At the DFT (LDA) level, tetragonal Nd₂CuO₄ (No. 139) (+1.5% strain along the [001] axis, no transverse cell relaxation) shows a mean density of states in a window of roughly ±0.2 eV centred on E_F of 2.693 states/eV per atom, a spin polarization around the Fermi energy of 97.27 %, a maximum spin magnetic moment on a single atom of 2.714 μB, a strain energy per atom of 1.824 meV atom⁻¹ and a uniaxial normal stress (compression negative) of 3.629 GPa. As measured, unstrained Nd2CuO4 (I4/mmm) has an ordered moment of 1.3 μB (for Nd, 0.4 K, neutron diffraction). According to DFT (PBE), orthorhombic Hg₂MgSe₂Te (No. 71) has a mean density of states in a window of roughly ±0.2 eV centred on E_F of 0.361 states/eV per atom. At the DFT (LDA) level, rhombohedral TaTe₂ (No. 166) shows a mean density of states in a window of roughly ±0.2 eV centred on E_F of 0.651 states/eV per atom and a mean carrier speed at the Fermi energy of 4.930 10⁵ m/s. According to MS2, cubic SrFeO₃ has a mean density of states in a window of roughly ±0.2 eV centred on E_F of 0.214 states/eV per atom and a spin polarization around the Fermi energy of -30.36 %. At the DFT (PBE) level, In2AuBi (F-43m) (on the lattice of Li2AuBi) shows a mean density of states in a window of roughly ±0.2 eV centred on E_F of 0.401 states/eV per atom. At the DFT (PBE) level, tetragonal Hf₄ZnSi (No. 97) (+2% strain along the [110] axis, no transverse cell relaxation) shows a mean density of states in a window of roughly ±0.2 eV centred on E_F of 1.038 states/eV per atom, a strain energy per atom of 4.524 meV atom⁻¹ and a uniaxial normal stress (compression negative) of 3.821 GPa. According to DFT (PBEsol), L12 AuAg₃ (remark: doubtful) has a mean density of states in a window of roughly ±0.2 eV centred on E_F of 0.256 states/eV per atom. At the DFT (PBE) level, a two-dimensional crystal of ordered SnS₁.₂₅Te₀.₅Se₀.₂₅ (isotropic in-plane strain of +0.5%) shows a mean density of states in a window of roughly ±0.2 eV centred on E_F of 0.152 states/eV per atom, a strain energy per atom of 0.259 meV atom⁻¹ and an average in-plane stress (tensile positive) of 0.350 N/m. At the rev-vdW-DF2 level, WReS2Te2 (P3m1) shows a mean density of states in a window of roughly ±0.2 eV centred on E_F of 0.518 states/eV per atom. According to DFT (PBEsol), PtNi3GeSi3 (Pm) (+2% uniaxial strain along [100], other dimensions held) has a mean density of states in a window of roughly ±0.2 eV centred on E_F of 0.287 states/eV per atom, a strain energy per atom of 4.370 meV atom⁻¹ and a uniaxial normal stress (compression negative) of 5.358 GPa. According to AM05, tetragonal Bi₂TiAlO₆ (No. 123) has a mean density of states in a window of roughly ±0.2 eV centred on E_F of 0.301 states/eV per atom. According to DFT (PBEsol), tetragonal GeBiGaSe₄ (No. 119) has a mean density of states in a window of roughly ±0.2 eV centred on E_F of 0.302 states/eV per atom. According to rev-vdW-DF2, CuInBi (I4mm) (on the lattice of CuInSn) (remark: doubtful) has a mean density of states in a window of roughly ±0.2 eV centred on E_F of 0.400 states/eV per atom and a mean carrier speed at the Fermi energy of 9.186 10⁵ m/s. According to LAK, tetragonal Ag₆InPb (No. 123) has a mean density of states in a window of roughly ±0.2 eV centred on E_F of 0.315 states/eV per atom. At the DFT (PBEsol) level, tetragonal K₂ZrWO₆ (No. 123) (ε_biax = -2.4% in the (100) plane, all other strains zero) shows a mean density of states in a window of roughly ±0.2 eV centred on E_F of 0.107 states/eV per atom, a strain energy per atom of 23.00 meV atom⁻¹ and an average in-plane stress (σ_xx + σ_yy)/2 (tensile > 0) of -11.90 GPa. According to DFT (PBE), rhombohedral MgRuAs₂ (No. 160) (at the lattice parameters of MgRuP₂) has a mean density of states in a window of roughly ±0.2 eV centred on E_F of 0.761 states/eV per atom and a mean carrier speed at the Fermi energy of 3.897 10⁵ m/s.